Calculated properties

Formula; Symmetry; System; Functional; V/N [Å^3/atom]; experiment
2H delafossite AlCuO2; -; -; PET-OMat-S (machine-learned potential); 10; volume 9.99 Å³/atom (diffraction)
half-Heusler NiYSb; -; +2.4% biaxial strain in the (001) plane; PBEsol; 21; unstrained NiYSb (F-43m): volume 20.96 Å³/atom (diffraction)
MoWTa; P3m1, #156; -; EAM (force field); 16; -
AlCoRhNb; P4mm, #99; -; r2SCAN; 14; -
ordered Cd0.5Mg0.5S; P3m1, #156; -; WC; 24; -
Co2RuNb; P4/mmm, #123; -; r2SCAN; 13; -
Tc; Fm-3m; -; PET-OMAD-S (machine-learned potential); 14; Tc (P63/mmc): volume 14.30 Å³/atom (diffraction)
wurtzite GaN; -; -1% uniaxial strain along [0001]; PBEsol; 11; unstrained GaN (P63mc): volume 11.52 Å³/atom (diffraction)
cubic BAs; F-43m, #216; -1.2% biaxial strain in the (110) plane; LDA; 13; unstrained BAs (F-43m): volume 13.63 Å³/atom (diffraction)
cubic V3Si; -; -; PBE; 13; volume 13.15 Å³/atom (diffraction)
antiperovskite CdCNi3; -; -; PBE; 12; -
ZrRuSi; F-43m; -; MACE-MPA-0 (machine-learned potential); 18; ZrRuSi (P-62m): volume 15.78 Å³/atom (diffraction)
TiPbSe3; P4mm, #99; -; PET-OMAD-S (machine-learned potential); 26; -
B3 BeSe; -; +2.4% uniaxial strain along [110]; SCAN; 17; -
rock-salt TiN; Fm-3m; +2.4% uniaxial strain along [001]; GFN1-xTB (tight binding); 9; unstrained TiN (Fm-3m): volume 9.49 Å³/atom (diffraction)
wurtzite ZnO; P6_3mc, #186; at 8 GPa; r2SCAN; 11; ZnO (P63mc) at ambient pressure: volume 11.90 Å³/atom (298 K, diffraction)